DFT results

An ultrathin sheet of Sb<sub>2</sub>Te<sub>3</sub> (antimony telluride) was studied in DFT (PBE), where its ionization energy equals 5.04 eV.

Within PBE+D3(BJ), an ultrathin sheet of ZrTe<sub>2</sub> (zirconium ditelluride) in P-3m1 (number of layers: 3) is found to have a cleavage energy of 0.61 J/m2.

Within optB86b-vdW, the (10-10) facet of alpha-tantalum hemicarbide (thickness t = 10.7 Å) is found to have a density of states within about 0.2 eV of the Fermi level of 0.718 states/eV per atom.

stage-1 LiC<sub>6</sub> was studied in PET-OMat-S (machine-learned potential), where its formation energy equals -0.15 eV/atom.

Within r2SCAN meta-GGA, the (11-20) facet of CdZnSeTe in R3m (thickness t = 12.7 Å) is found to have a surface energy of 0.16 J/m2.

Within DFT (PBEsol), a sheet of NbWTeS3 is found to have a formation energy of -0.83 eV/atom.

The (111) facet of CaF2-type cobalt disilicide (thickness t = 15.3 Å) was studied in DFT (PBEsol), where its work function equals 5.14 eV. When CoSi2 (Fm-3m) is measured, the work function is 4.55 eV (polycrystal).

Within DFT (PBE), Pb2SnSSe2 in P3m1 (remark: doubtful: the cell is unstable against strain in DFT) is found to have an elastic constant C11 of 66.65 GPa, an elastic constant C12 of 34.02 GPa, an elastic constant C13 of 25.31 GPa, an elastic constant C33 of 45.75 GPa and an elastic constant C44 of -28.07 GPa.

The (11-20) surface of YScInN3 in P3m1 (10.0 Å film) was studied in DFT (PBE) (remark: doubtful: it includes the strain energy of another functional's geometry), where its surface energy equals 1.98 J/m2.

The (11-20) facet of ordered ZnSe<sub>0.5</sub>Te<sub>0.5</sub> in R3m (thickness t = 4.1 Å) was studied in DFT (PBEsol), where its electron affinity equals 3.17 eV.

Within DFT (PBEsol), the (001) facet of rock-salt zirconium nitride (thickness t = 9.1 Å) is found to have a surface energy of 1.68 J/m2.

Within DFT (PBE), Zn substituting for Ga in a sheet of InGaSSe (1 in 9) (remark: doubtful) is found to have an ionization energy of 5.87 eV.

Within DFT (PBEsol), the (100) surface of MgGeO3 in C2/m (16.0 Å film) is found to have a computed smallest direct gap of 2.132 eV. Measurements on bulk MgGeO3 (Pbca) find an optical gap of 5.68 eV (polycrystal, 295 K, diffuse reflectance).

The (100) facet of TiTaGe<sub>2</sub>Si<sub>2</sub> in C2 (thickness t = 4.3 Å) was studied in DFT (PBE), where its computed band gap equals 0.00 eV.

A neutral vacancy on the nitrogen sublattice (site 2 of 2) in Ti<sub>4</sub>CN<sub>3</sub> in P4/mmm (supercell of 32 atoms) was studied in DFT (PBE), where its density of states within about 0.4 eV of the Fermi level equals 0.386 states/eV per atom.

Within PET-OMat-S (machine-learned potential), the (110) surface of rutile TiO2 in P42/mnm (13.0 Å film) is found to have a surface energy of 0.34 J/m2. Experiment gives TiO2 (rutile, P42/mnm) a mean surface energy of 2.2 J/m² (calorimetry).